DFT results

With PW91, we obtain for Al3NP2 (I-4m2) a hole mass (harmonic mean over directions) of 0.361 m_e, a shear modulus (Hill average) of 55.68 GPa, a Young's modulus (Hill average) of 140.9 GPa, an elastic constant C11 of 189.8 GPa and an elastic constant C12 of 45.80 GPa.

Calculations on tetragonal B12PbSn (P4/mmm) (at 12 GPa) with GLLB-SC (remark: doubtful) yield a hole mass (harmonic mean over directions) of 0.389 m_e.

Calculations on cubic GeSi7 (P-43m) ((001) in-plane biaxial strain of -2.4%) with PET-MAD-S 1.6 (machine-learned potential) (remark: without LO-TO splitting) yield a highest zone-center phonon of 518 cm-1.

When YTaO4 (M' monoclinic, P2/c) is measured, the formation enthalpy is -2067 kJ/mol, or -3.571 eV/atom (powder, 298 K, oxide melt solution calorimetry with literature oxide enthalpies). With SevenNet-0+D3(BJ) (machine-learned potential), we obtain for monoclinic YTaO4 (P21) a formation energy of -3.3 eV/atom.

Calculations on cubic Li6MgCl8 (Fm-3m) with SevenNet-0 (machine-learned potential) yield a formation energy of -1.9 eV/atom.

Calculations on trigonal Al4HfC4 (P-3m1) with SevenNet-0 (machine-learned potential) yield a volume of 12 Å³/atom.

Experimentally, Cu (Fm-3m) has a bulk modulus of 140 GPa (293 K, soft). Calculations on fcc Cu with r2SCAN yield a bulk modulus of 160 GPa.

Calculations on orthorhombic LiAlNbP3 (Ama2) with PET-MAD-S 1.6 (machine-learned potential) (remark: doubtful: it relaxed to a cell whose proportions differ from the given one's by over 8%; without LO-TO splitting) yield a highest zone-center phonon of 410 cm-1.

With PET-OMat-S (machine-learned potential), we obtain for H2MnFeO4 (Pmc21) (-1% uniaxial strain along [010]) a volume of 9 Å³/atom.

Calculations on rhombohedral ZrSiC2 (R3m) with r2SCAN yield a formation energy of -0.1 eV/atom.

With r2SCAN, we obtain for SnSrHf2O6 (Amm2) a formation energy of -3.1 eV/atom.

Calculations on L12 PtCu3 (lattice fixed to that of PtNi3) with PBE yield a bulk modulus of 227 GPa.